DFT results

- TaVAl6 in Cmmm: PET-OMAD-S (machine-learned potential) G<sub>Hill</sub> 90.43 GPa, E<sub>Hill</sub> 219.0 GPa, maximum zone-centre vibrational frequency of the computational cell 399.3 cm-1, total energy with respect to the P4/mmm-ordered phase -0.413 meV/atom, ν<sub>VRH</sub> 0.211, polycrystalline longitudinal sound velocity 6.740 km/s
- Fe6GaCd in P4/mmm: PET-OMat-S (machine-learned potential) (remark: doubtful: the cell is unstable against strain in DFT) bulk modulus K 129 GPa
- Sc<sub>3</sub>As<sub>2</sub>Se in P-3m1, constrained to the Sc<sub>3</sub>As<sub>2</sub>S lattice: PET-MAD-S 1.6 (machine-learned potential) G<sub>Hill</sub> 60.45 GPa, E<sub>Hill</sub> 150.2 GPa, c<sub>11</sub> 175.0 GPa, c<sub>12</sub> 51.90 GPa, c<sub>13</sub> 66.03 GPa, c<sub>33</sub> 155.1 GPa
- pyrochlore calcium pyrotantalate, under uniaxial strain of +0.5% in the [110] direction: HSE06 calculated bandgap 3.76 eV
- TiCu5 in F-43m, +1.5% uniaxial strain along [110], other dimensions held: EAM (force field) strain energy 1.586 meV/atom, uniaxial tensile stress (negative in compression) 2.473 GPa
- tungsten titanium iridium oxide (WTi<sub>2</sub>IrO<sub>8</sub>) in Cmm2, under uniaxial strain of +0.75% in the [001] direction: r2SCAN calculated bandgap 0.00 eV
- hafnium chromium niobium carbide (HfCrNb<sub>2</sub>C<sub>4</sub>) in C2/m, magnetic moments reversed on every other (010) plane: r2SCAN magnetic moment 0.00 μ_B/atom
- ZrIr2Pd in P4/mmm: PBEsol Debye temperature (elastic) 398.0 K
- intermetallic V<sub>5</sub>ReRu<sub>4</sub> in P4/mmm: r²SCAN+rVV10 density of states within about 0.2 eV of the Fermi energy 1.318 states/eV per atom
- C<sub>9</sub>Si<sub>7</sub> in P3m1: SevenNet-l3i5 (machine-learned potential) mean atomic volume 10.1 A^3/atom
- Ge<sub>4</sub>SSe<sub>2</sub>Te in Pm, under +4.5% shear between [010] and [100]: HSE06 calculated bandgap 0.88 eV
- gallium aluminum arsenide (Ga<sub>5</sub>Al<sub>3</sub>As<sub>8</sub>) in R3m: EV93 average electron effective mass 0.09 m0
- intermetallic ScNi<sub>4</sub>Zn in F-43m: RPA@r²SCAN (remark: doubtful: it includes the strain energy of another functional's geometry) E<sub>form</sub> -0.39 eV atom⁻¹
- Ag3PS4 in Pmn21, +6.75% shear strain between [001] and [010]: r2SCAN calculated smallest direct gap 1.547 eV; vs expt.: unstrained Ag3PS4 (Pmn21): band gap 2.43 eV (powder, diffuse reflectance)
- thionyl chloride (SOCl<sub>2</sub>) in P2<sub>1</sub>/c: HSE03 calculated smallest direct gap 4.866 eV
- GeSi<sub>3</sub> in P-4m2: PBEsol E<sub>form</sub> 0.01 eV atom⁻¹
- intermetallic Y<sub>2</sub>Pt<sub>3</sub>Pd<sub>3</sub> in Pmmm, biaxially strained by +1% in the (001) plane: TPSS density of states within about 0.2 eV of the Fermi energy 0.716 states/eV per atom
- beta-lead(II) oxide in Pbcm: r²SCAN+rVV10 onset energy of strong light absorption (abs. coeff. 10/μm) 2.993 eV, reflectance R at λ = 589 nm 22.34 %, real refractive index (589 nm) 2.792, optical constant k at λ = 589 nm 0.000, real refractive index (193 nm) 1.963, optical constant k at λ = 193 nm 1.550; vs expt.: refractive index 2.61 (massicot, at 589 nm)
- calcium sodium iodide (CaNa<sub>2</sub>I<sub>4</sub>) in C2/m: WC (remark: doubtful: it includes the strain energy of another functional's geometry) E<sub>form</sub> -1.55 eV atom⁻¹
- MoW<sub>3</sub>Se<sub>7</sub>Te in P3m1: GFN1-xTB (tight binding) bulk modulus K 57 GPa
- intermetallic VTaMoIr in F-43m: PBEsol lowest zone-centre optic mode frequency (negative when imaginary) 137.3 cm-1
- SrCu3Ge4O12 in Im-3: revTPSS magnetic moment 0.15 μ_B/atom
- CaCePd2As2 in Pmma: r2SCAN density of states within about 0.4 eV of the Fermi energy 0.557 states/eV per atom, spin polarization ratio near the Fermi energy 39.87 %, largest local spin magnetic moment μ<sub>spin</sub> 0.760 μ_B
- silicon tetrachloride (SiCl<sub>4</sub>) in I-43m, pressure: 2 GPa: PBEsol+D3(BJ) orientationally averaged effective hole mass (harmonic average) 1.591 m0